Simulation summary

WC run on (112̄0) Mn₂BiAs surface (P6̄m2, No. 187), 5.7 Å film finished: theoretical band gap = 0.00 eV
DFT (PBEsol) run on Zr₄AsP₇ (Pm, No. 6) finished: theoretical band gap = 0.00 eV
PBE0 run on K₂ICl (P4/mmm, No. 123) finished: theoretical band gap = 6.09 eV
r2SCAN+D4 run on brucite MgH₂O₂, isolated sheet, 3 layers finished: theoretical band gap = 4.17 eV
DFT (PBEsol) run on (100) ZrHfO₄ surface (I4̄m2, No. 119), 4.0 Å film finished: theoretical band gap = 4.42 eV
DFT-LDA run on (101̄0) NiAs-type NiBi surface (P6₃/mmc, No. 194), 7.1 Å film finished: theoretical band gap = 0.00 eV [observed: bulk NiBi (B8_1, P63/mmc): band gap 0 eV (a metal, no gap)]
DFT (PBEsol) run on ZrTa2C3 (P-3m1), (10-10) surface, 11.0 Å film finished: theoretical band gap = 0.00 eV
PW91 run on TiSnS₂Se₂ (P2/m, No. 10), isolated sheet, 1 layer finished: theoretical band gap = 0.00 eV
r2SCAN meta-GGA run on (110) CdSiBi₂ surface (I4̄2d, No. 122), 11.5 Å film finished: theoretical band gap = 0.28 eV
DFT (PBE) run on Ga₂B₂Sb₃P (Fmm2, No. 42) finished: theoretical band gap = 0.00 eV
DFT-LDA run on (100) SiC surface (C2/m, No. 12), 5.0 Å film finished: theoretical band gap = 0.00 eV [observed: bulk SiC (4H, P63mc): band gap 3.2 eV (298 K)]
PBE0@PBE run on BiSbBr₆ (R3, No. 146), isolated sheet, 2 layers finished: theoretical band gap = 3.92 eV
DFT (PBEsol) run on KCaCO₃F (P6̄m2, No. 187) finished: theoretical band gap = 4.41 eV
DFT-LDA run on NbWS₄ (Pm, No. 6), isolated sheet, 1 layer finished: theoretical band gap = 0.00 eV
DFT (PBEsol) run on CdMgSTe (P3m1, No. 156) finished: theoretical band gap = 0.57 eV
PBE0@PBE run on SnSSe (P3m1, No. 156), isolated sheet, 3 layers finished: theoretical band gap = 2.06 eV [observed: SnSSe (alloy, P-3m1): band gap 1.59 eV (nanostructure, diffuse reflectance)]
DFT (PBEsol) run on Pb₈C₆SnGe (F4̄3m, No. 216) finished: theoretical band gap = 0.00 eV
PBE0@PBE run on ZrSnGe4Si2O16 (Cm) finished: theoretical band gap = 4.75 eV
HSE06@PBE run on BiSeCl (Pnma, No. 62) finished: theoretical band gap = 2.18 eV
DFT-LDA run on (112̄0) In₂AlP₂As surface (P3m1, No. 156), 8.3 Å film finished: theoretical band gap = 1.31 eV
HSEsol run on OsSbSe (P21/c), (001) surface, 8.8 Å film finished: theoretical band gap = 0.00 eV
GW (G0W0@PBE) run on vacancy-ordered double perovskite Rb2SnCl6 (Fm-3m) finished: theoretical band gap = 5.12 eV [observed: optical gap 4.42 eV (powder, diffuse reflectance)]
PBE+D3(BJ) run on MoSSe (P3̄m1, No. 164), isolated sheet, 3 layers finished: theoretical band gap = 0.73 eV [observed: MoSSe (Janus 1H monolayer, P3m1): optical gap 1.75 eV (monolayer, 77 K, photoluminescence)]
WC run on In₃AsP₂ (Cc, No. 9) (remark: doubtful: the gap is so narrow that the bands may be crossed or inverted) finished: theoretical band gap = 0.14 eV